{"compound": "WIr", "system": "(100) film, about 11 Å thick, with Rh for the outermost Ir", "method": "DFT (r2SCAN)", "electronic density of states near the Fermi level (within about 0.2 eV) [states/eV per atom]": 0.712}
{"compound": "orthorhombic NbWMo", "space_group": "Fmm2", "system": "(010) surface, slab thickness = 6.8 Å", "method": "DFT-PBEsol", "electronic density of states near the Fermi level (within about 0.2 eV) [states/eV per atom]": 1.040}
{"compound": "orthorhombic ZrPtSi2", "space_group": "Pmn21", "method": "DFT-PBE", "electronic density of states near the Fermi level (within about 0.2 eV) [states/eV per atom]": 0.276}
{"compound": "Sn (elemental tin)", "system": "thin film exposing the (001) face, ca. 9 Å thick, outermost tin exchanged for arsenic", "method": "DFT (r2SCAN)", "electronic density of states near the Fermi level (within about 0.2 eV) [states/eV per atom]": 0.620}
{"compound": "orthorhombic Pt2Ge3", "space_group": "Pnma", "system": "(100) surface, slab thickness = 8.2 Å", "method": "DFT (r2SCAN)", "electronic density of states near the Fermi level (within about 0.2 eV) [states/eV per atom]": 0.554}
{"compound": "B2 iron rhodium", "space_group": "Pm-3m", "method": "DFT-PBE", "electronic density of states near the Fermi level (within about 0.2 eV) [states/eV per atom]": 1.007, "mean Fermi velocity ⟨vF⟩ [10⁵ m/s]": 3.118, "near-EF spin polarization [%]": -75.68, "largest atomic spin magnetic moment [Bohr magnetons]": 3.137, "expt.": "ordered moment 3 μB (CsCl structure, for Fe, neutron scattering)"}
{"compound": "monoclinic AgCuS2", "space_group": "P21/c", "system": "(010) surface, slab thickness = 9.5 Å", "method": "PBE+D3(BJ)", "electronic density of states near the Fermi level (within about 0.2 eV) [states/eV per atom]": 0.690}
{"compound": "trigonal CoPtNi", "space_group": "P3m1", "system": "(11-20) surface, slab thickness = 5.2 Å", "method": "DFT-PBEsol", "electronic density of states near the Fermi level (within about 0.2 eV) [states/eV per atom]": 1.248, "near-EF spin polarization [%]": -69.16, "largest atomic spin magnetic moment [Bohr magnetons]": 2.049}
{"compound": "tetragonal WPt3", "space_group": "I4/mmm", "system": "(100) surface, slab thickness = 7.8 Å", "method": "DFT-PBE", "electronic density of states near the Fermi level (within about 0.2 eV) [states/eV per atom]": 0.642}
{"compound": "monoclinic NiAl (nickel monoaluminide)", "space_group": "C2/m", "system": "(100) surface, slab thickness = 16.0 Å", "method": "DFT-PBEsol", "electronic density of states near the Fermi level (within about 0.2 eV) [states/eV per atom]": 0.571}
{"compound": "orthorhombic CoPtGeSi", "space_group": "Pmn21", "method": "optB86b-vdW", "electronic density of states near the Fermi level (within about 0.2 eV) [states/eV per atom]": 0.225}
{"compound": "orthorhombic ordered Hf0.5Zr0.5N", "space_group": "Pmmn", "method": "DFT-PBE", "electronic density of states near the Fermi level (within about 0.2 eV) [states/eV per atom]": 0.259}
{"compound": "orthorhombic ordered NiGe0.5Si0.5", "space_group": "Pmn21", "system": "(100) surface, slab thickness = 5.1 Å", "method": "RPBE", "electronic density of states near the Fermi level (within about 0.2 eV) [states/eV per atom]": 0.488}
{"compound": "TiPt3", "system": "thin film exposing the (111) face, ca. 9 Å thick, outermost platinum exchanged for iridium", "method": "DFT (r2SCAN)", "electronic density of states near the Fermi level (within about 0.2 eV) [states/eV per atom]": 0.767}
{"compound": "rhombohedral Si2CGe", "space_group": "R3m", "system": "(11-20) surface, slab thickness = 8.4 Å", "method": "DFT-PBEsol", "electronic density of states near the Fermi level (within about 0.2 eV) [states/eV per atom]": 0.293}
{"compound": "Ni (nickel)", "system": "thin film exposing the (0001) face, ca. 12 Å thick, outermost nickel exchanged for cobalt", "method": "DFT-PBEsol", "electronic density of states near the Fermi level (within about 0.2 eV) [states/eV per atom]": 1.468, "near-EF spin polarization [%]": -77.77, "largest atomic spin magnetic moment [Bohr magnetons]": 1.741}